DFT results

At the r2SCAN+D3 level, ScAlO3 perovskite in Pnma shows a cell parameter a of 5.211 angstrom, a cell length b of 7.180 angstrom and a lattice constant c of 4.913 angstrom. As measured, ScAlO3 (Pnma) has a = 5.231, b = 7.2, c = 4.936 Å (293 K, diffraction, on the paper's own axes). At the HSEsol level, orthorhombic perovskite barium zirconium sulfide shows a cell volume per atom of 24.3 Å3/atom.